Simulation summary

## Ag1 Mo1 Zr2 (P4/mmm)
RPA@r2SCAN results
E_form: -0.06 eV per atom

## O5 Ta2 (C2/m), at 3 GPa
r²SCAN results
cell volume per atom: 13.2 Å^3/atom
lab value: O5 Ta2 (Pmmm) at ambient pressure: volume = 12.73 Å³/atom (diffraction)

## Na2Ga2STe3 (P3m1)
r2SCAN+D3(BJ) results
E_form: -0.26 eV per atom

## Mn2 Nb1 V1 (Fm3̄m)
PBEsol+SOC results
calculated band gap E_g: 0.00 eV

## Pb2Sb2O4BrCl (Amm2), -1.6% uniaxial strain along [001]
r²SCAN results
a-axis lattice constant: 5.495 angstrom
cell parameter along the b axis: 5.688 angstrom
length of lattice vector c: 12.41 angstrom
mass per unit volume: 7.165 g cm⁻³
average nearest-neighbor distance: 2.404 angstrom
shortest Cl–neighbor distance in the first coordination shell: 3.155 angstrom

## Be1 P1 (C2/m)
PET-OMat-S (machine-learned potential) results
cell volume per atom: 12.3 Å^3/atom

## MgZrIrCo (F-43m)
HSE06 results
remark: without LO-TO splitting
maximum zone-center phonon frequency (no LO-TO splitting): 318 cm⁻¹

## ordered CdSe₀.₂Te₀.₈ (Imm2)
PET-OMat-S (machine-learned potential) results
cell volume per atom: 35.0 Å^3/atom

## LaAgPb (P63mc)
LDA results
electronic density of states near the Fermi level (within about 0.2 eV): 0.196 states/eV per atom

## ordered Hf₀.₅Ti₀.₅Se₂ (Pmn2₁)
SCAN+rVV10 results
orientationally averaged effective hole mass (harmonic average): 0.887 m0

## O1 Ti2 (Pnnm)
r²SCAN results
ρ(300 K): 25.6 μΩ·cm

## ordered Mg₀.₄Zn₀.₆Se₀.₆Te₀.₂S₀.₂ (Cm)
GGA-PBEsol results
E_form: -0.82 eV per atom